Simulation summary

DFT (r2SCAN) run on ZnVF5 (C2/c) finished: volume per atom = 12.5 A^3/atom
DFT-LDA run on demicheleite-(I) (BiSI) (Pnma) finished: volume per atom = 29.0 A^3/atom; vs measured: volume 29.62 Å³/atom (diffraction)
MACE-MPA-0 (machine-learned potential) run on Sr3Ta2NbO9 (P-3m1) finished: volume per atom = 13.5 A^3/atom
DFT-LDA run on LaI3 (R-3) finished: volume per atom = 44.7 A^3/atom
PET-MAD-S 1.6+D3(BJ) (machine-learned potential) run on Ga2SbBi (I-42d) finished: volume per atom = 30.0 A^3/atom
DFT (PBEsol) run on NbO2 (C2/m) finished: volume per atom = 13.3 A^3/atom; vs measured: NbO2 (I41/a): volume 11.72 Å³/atom (diffraction)
SevenNet-l3i5 (machine-learned potential) run on AlBAs2 (R3m) finished: volume per atom = 18.9 A^3/atom
DFT-LDA run on GaAs finished: volume per atom = 22.3 A^3/atom; vs measured: volume 22.59 Å³/atom (diffraction)
MACE-MPA-0 (machine-learned potential) run on SrSbBi (P4/nmm) finished: volume per atom = 36.4 A^3/atom
DFT (PBE) run on ordered Ga0.8Al0.2As (Cm) finished: volume per atom = 23.9 A^3/atom
DFT (PBEsol) run on 2H-SiC (P63mc) finished: volume per atom = 10.3 A^3/atom; vs measured: volume 10.34 Å³/atom (diffraction)
DFT (PBE) run on ordered Si0.5Ge0.5 (Pnma) finished: volume per atom = 22.0 A^3/atom
DFT (PBEsol) run on ordered RuP0.5As0.5 (Pmn21) finished: volume per atom = 14.0 A^3/atom
DFT (PBEsol) run on WC-type NbN finished: volume per atom = 10.6 A^3/atom; vs measured: volume 10.44 Å³/atom (diffraction)
SevenNet-0 (machine-learned potential) run on orthorhombic LiGaS2 finished: volume per atom = 20.6 A^3/atom; vs measured: volume 20.01 Å³/atom (diffraction)
SevenNet-l3i5 (machine-learned potential) run on Sr4Fe2NiPtO12 (I4/mmm) finished: volume per atom = 12.4 A^3/atom